Task: estimate the PET-OMAD-S+D3(BJ) (machine-learned potential) result for trigonal ordered WS0.75Se1.25 [P3m1, No. 156] (P3m1 order with 10% unlike pairs).
Answer: energy difference ΔE with respect to the P3m1 arrangement having 30% dissimilar-atom pairs 5.728 meV per atom

Task: estimate the GGA-PBEsol result for LuCu2Tl [Fm-3m].
Answer: mean density of states in a window of roughly ±0.2 eV centred on EF 0.302 states/eV per atom, average vF 8.050 10⁵ m/s, polycrystalline shear modulus in the Voigt-Reuss-Hill approximation 39.71 GPa, aggregate Young's modulus Y (VRH) 105.2 GPa, elastic modulus C11 130.3 GPa and elastic modulus C12 84.95 GPa

Q: What does rev-vdW-DF2 give for orthorhombic AsSI [Pnma, No. 62] (+2% biaxial strain in the (001) plane)?
A: The E(ε) − E(0) is 3.028 meV per atom and the mean in-plane normal stress in the tension-positive convention is 0.907 GPa.

Q: What does MACE-MPA-0 (machine-learned potential) give for Li3Cu4NbO8 [C2/m] (-2.4% uniaxial strain along [001])?
A: The E(ε) − E(0) is 2.911 meV per atom and the applied uniaxial stress (σ > 0 for tension) is -3.940 GPa.

Q: What does HSE give for SbBN2 [R32] (at 12 GPa)?
A: The theoretical minimum direct energy gap is 0.401 eV.

Task: estimate the vdW-DF2 result for trigonal SnPI [P3m1, No. 156].
Answer: lowest q = 0 optical phonon frequency ν_opt (minus sign if imaginary) 13.14 cm-1

Task: estimate the r²SCAN result for orthorhombic In2AlSb3 [Imm2, No. 44].
Answer: density 5.191 g cm⁻³, avg. NN distance rNN 2.729 Å, lattice parameter along the a axis 4.545 Å, lattice parameter b 13.62 Å, c lattice constant 6.425 Å and average of the 4 shortest interatomic distances from the Sb site 2.784 Å

Task: estimate the Tersoff (force field) result for lonsdaleite Ge (+0.8% uniaxial strain along [11-20]) (remark: without LO-TO splitting).
Answer: maximum zone-center phonon frequency (no LO-TO splitting) 329 cm-1
Experimentally, unstrained Ge (4-layer polytype, P63/mmc) has a highest zone-centre phonon of 299 cm⁻¹ (powder, Raman).